At the DFT (r2SCAN) level, YCu3O4 in Pm-3n, No. 223 shows a largest atomic moment of 0.34 μB, a magnetisation of 0.00 T, a size of the spin polarisation at Fermi level of 0.00 % and a lead of parallel spins over the best other order of -13 meV per magnetic atom. According to DFT (r2SCAN), Sr3Zn3Ga in C2/m (remark: the magnetic order is undecided) has a largest atomic moment of 0.02 μB, a magnetisation of 0.02 T and a size of the spin polarisation at Fermi level of 2 %. At the DFT (r2SCAN) level, marcasite-type MnSb2 in Pnnm shows a largest atomic moment of 3.55 μB, a magnetisation of 0.00 T, a size of the spin polarisation at Fermi level of 0.00 % and a lead of parallel spins over the best other order of -8 meV per magnetic atom. When MnSb2 (Pnnm) is measured, the ordered moment is 2.7 μB (for Mn, 4 K, powder neutron diffraction). According to DFT (r2SCAN), Zr3V3C in Fd-3m, No. 227 has a largest atomic moment of 1.28 μB, a magnetisation of 0.00 T, a size of the spin polarisation at Fermi level of 0.00 % and a lead of parallel spins over the best other order of -7 meV per magnetic atom. At the DFT (r2SCAN) level, Sc11Ga20MoO48 in P1, No. 1 shows a largest atomic moment of 1.74 μB and a magnetisation of 0.04 T. At the r²SCAN+U level, Fe10O11 in P-1, No. 2 shows a largest atomic moment of 3.94 μB, a magnetisation of 0.00 T and a lead of parallel spins over the best other order of -54 meV per magnetic atom. According to r²SCAN+U, Li4Mo3O8 in C2, No. 5 has a largest atomic moment of 1.06 μB and a magnetisation of 0.00 T. At the DFT (r2SCAN) level, Pu2Cu7 in Cmcm, No. 63 shows a largest atomic moment of 4.93 μB, a magnetisation of 0.98 T, a size of the spin polarisation at Fermi level of 55 % and a lead of parallel spins over the best other order of 6 meV per magnetic atom. At the DFT (r2SCAN) level, PuCoSi2 in P21/m, No. 11 shows a largest atomic moment of 4.71 μB and a lead of parallel spins over the best other order of -80 meV per magnetic atom. According to r²SCAN+rVV10, MnSn3Ge8Te12 in Cm, No. 8 (remark: the magnetic order is undecided) has a largest atomic moment of 4.45 μB, a magnetisation of 0.00 T and a lead of parallel spins over the best other order of -1 meV per magnetic atom. At the r²SCAN+U level, Ba3Ru2O9 in R-3m, No. 166 shows a largest atomic moment of 1.08 μB, a magnetisation of 0.00 T, a size of the spin polarisation at Fermi level of 0.00 % and a lead of parallel spins over the best other order of -8 meV per magnetic atom. According to DFT (r2SCAN), Mn5Co24 in I-43m has a largest atomic moment of 3.71 μB, a magnetisation of 2.20 T, a size of the spin polarisation at Fermi level of 69 % and a lead of parallel spins over the best other order of 23 meV per magnetic atom.